Computed values

Crystal  Symmetry  System  Functional  Remark  Result  measured
HfSTe  -  sheet, +2% biaxial strain in its plane  DFT-LDA  -  average DOS within approximately ±0.2 eV of the Fermi level 0.197 states/eV per atom; ΔE vs. the undeformed cell 5.276 meV/atom; mean in-plane stress (σxx + σyy)/2 (negative in compression) 1.352 N/m  -
tetragonal ordered Hf0.5Zr0.5O2  P-4m2  +1.5% shear strain between [001] and [110]  HSE06@PBE  -  calculated Eg^dir 6.407 eV  -
orthorhombic ordered Si0.5Sn0.5  Pmma  -1.6% biaxial strain in the (001) plane  PET-MAD-S 1.6 (machine-learned potential)  -  ΔE vs. the undeformed cell 4.255 meV/atom; average of the two in-plane principal stresses (tension taken as positive) -1.594 GPa  -
SnSSe  P-3m1  -  DFT-LDA  -  volume per atom 23.0 A^3/atom  -
tetragonal strontium disilicide  -  +0.75% biaxial strain in the (001) plane  LDA (VWN)  -  average DOS within approximately ±0.2 eV of the Fermi level 0.285 states/eV per atom  -
Bi2InGaO6  P-3m1  -  DFT (PBEsol)  -  volume per atom 14.8 A^3/atom  -
spinel cadmium chromium sulfide  -  no spin  PBEsol+U  doubtful: it includes the strain energy of another functional's geometry  energy relative to the FM-initialized state 2769 meV per Cr atom  -
hexagonal SnReS4  P-6m2  -  optB88-vdW  -  minimum optical phonon frequency ω_min at the Γ point (imaginary modes negative) 19.39 1/cm  -
TiMn3O6  R3  -  PET-OMat-S (machine-learned potential)  -  minimum optical phonon frequency ω_min at the Γ point (imaginary modes negative) 147.8 1/cm  -
1T-vanadium disulfide  -  on the lattice of PtS2  DFT-LDA  -  calculated band gap 0.00 eV  -
GaSbBr6  -  sheet, +6% biaxial strain in its plane  PBEsol+D3(BJ)  -  CBM depth below vacuum 4.76 eV  -
trigonal gadolinium oxyselenide (Gd2O2Se)  P-3m1  +1.5% uniaxial strain along [0001]  PBE+U  -  net magnetization 2.80 μB per atom  -
rock-salt ZnO  Fm-3m  -  rev-vdW-DF2  -  aggregate shear-wave velocity VS 3.139 km/s; θD^el 486.6 K  ZnO (wurtzite, P63mc): Debye temperature 416 K (extrapolated to 0 K); ZnO (zincite, P63mc): transverse speed of sound 2.95 km/s
PbSiC2  P3m1  -1.5% biaxial strain in the (10-10) plane  r2SCAN+rVV10  -  ΔE vs. the undeformed cell 7.355 meV/atom; average of the two in-plane principal stresses (tension taken as positive) -5.766 GPa  -
orthorhombic ordered W0.75Mo0.25S2  Imm2  -2% biaxial strain in the (010) plane  DFT (PBE)  -  calculated band gap 0.90 eV  W0.75Mo0.25S2 (alloy, P63/mmc): optical gap 1.9 eV (1 layer, reflectance contrast at room temperature)
Ruddlesden–Popper Sr3V2O7  -  -  DFT (PBEsol)  -  volume per atom 12.1 A^3/atom  -